DFT results

Calculations on hexagonal YScO3 (#194) (uniaxial [1-100] strain of +0.8%) with MACE-MPA-0 (machine-learned potential) yield a volume of 14 Å^3/atom. With PBEsol, we obtain for rhombohedral SiGe (#166) (uniaxial [11-20] strain of +3%) a volume of 22 Å^3/atom. Calculations on ZrTiN (Cmmm) (+1% uniaxial strain along [010]) with PET-OMAD-S (machine-learned potential) yield a volume of 14 Å^3/atom. With SevenNet-0 (machine-learned potential), we obtain for orthorhombic CoCu3 (#65) (uniaxial [100] strain of +2%) a volume of 12 Å^3/atom. Calculations on hexagonal WMoS4 (#187) (+3% (0001) biaxial strain) with PBE+D3(BJ) yield a volume of 18 Å^3/atom. With PBEsol+D3(BJ), we obtain for trigonal MgZnO2 (#156) (-1.5% (0001) biaxial strain) a volume of 11 Å^3/atom. Calculations on trigonal NbMoN2 (#164) with WC yield a volume of 10 Å^3/atom. With RPBE, we obtain for rhombohedral MnPd (#166) (remark: not the ground state) a volume of 16 Å^3/atom. Measurements on MnPd (P4/mmm) find a volume of 14.84 Å³/atom (diffraction). Calculations on BaSrZr2O6 (Pmm2) (+3% uniaxial strain along [001]) with rigid-ion Morse (force field) (remark: doubtful) yield a volume of 15 Å^3/atom. With r²SCAN, we obtain for cubic perovskite BaRuO3 (remark: doubtful) a volume of 13 Å^3/atom. Measurements on BaRuO3 (R-3m) find a volume of 13.78 Å³/atom (diffraction). With PBE, we obtain for tetragonal Ce3ZrO8 (#123) a volume of 13 Å^3/atom. Calculations on tetragonal NdBi2O4Br (#123) with MACE-MPA-0 (machine-learned potential) yield a volume of 19 Å^3/atom. As measured, it has a volume of 17.78 Å³/atom (diffraction). Calculations on trigonal Si2C (#156) (under 2 GPa pressure) with PBEsol yield a volume of 12 Å^3/atom. Calculations on Sb2WO6 (Aea2) (+2% biaxial strain in the (010) plane) with PBEsol yield a volume of 14 Å^3/atom. Experimentally, unstrained Sb2WO6 (P-1) has a volume of 14.04 Å³/atom (295 K, diffraction). Calculations on trigonal SnSi3C2Ge2 (#156) with MACE-MPA-0 (machine-learned potential) yield a volume of 16 Å^3/atom. Calculations on trigonal HfSi5C6 (#156) with PET-OMAD-S (machine-learned potential) yield a volume of 11 Å^3/atom. Calculations on orthorhombic Na2Bi2O3Se (#44) with MACE-MPA-0 (machine-learned potential) yield a volume of 22 Å^3/atom. With PBE, we obtain for rhombohedral CdSnSe2 (#166) a volume of 26 Å^3/atom. With PBE, we obtain for double perovskite Cs2NaScCl6 (#225) a volume of 30 Å^3/atom. With PET-MAD-S 1.6 (machine-learned potential), we obtain for monoclinic Cd4HgZnTe6 (#8) (under 4 GPa pressure) a volume of 31 Å^3/atom. With SCAN, we obtain for rhombohedral In6TeO12 (#148) a volume of 12 Å^3/atom. Calculations on hexagonal SiSn (#186) with r2SCAN+D3(BJ)-ATM yield a volume of 27 Å^3/atom. Calculations on orthorhombic AlInN2 (#51) with rev-vdW-DF2 yield a volume of 17 Å^3/atom. Calculations on tetragonal ZnLa4HgSe8 (#82) (-2% (001) biaxial strain) with PET-OMat-S (machine-learned potential) yield a volume of 32 Å^3/atom. With PET-OMat-S (machine-learned potential), we obtain for α-Si3N4 (-1% (0001) biaxial strain) a volume of 11 Å^3/atom. In experiments on unstrained Si3N4 (P31c), the volume is 10.49 Å³/atom (diffraction). With PBEsol, we obtain for orthorhombic CdZn2O3 (#44) (+1.5% (001) biaxial strain) a volume of 13 Å^3/atom. Calculations on orthorhombic BiCoO2S (#25) (under 4.5 GPa pressure) with rev-vdW-DF2 yield a volume of 14 Å^3/atom. With r²SCAN, we obtain for D03 LaMg3 a volume of 26 Å^3/atom. When it is measured, the volume is 26.29 Å³/atom (diffraction). Calculations on orthorhombic AgNS2 (#44) with r2SCAN+D3(BJ) yield a volume of 18 Å^3/atom. With PBEsol, we obtain for tetragonal Ag2PdBr4 (#123) a volume of 25 Å^3/atom. With r²SCAN, we obtain for rhombohedral ZrSnGeSi3N8 (#160) (uniaxial [0001] strain of +1.2%) a volume of 10 Å^3/atom. With PET-OMAD-S (machine-learned potential), we obtain for monoclinic ZrS2 (#14) (uniaxial [001] strain of +1.5%) a volume of 20 Å^3/atom.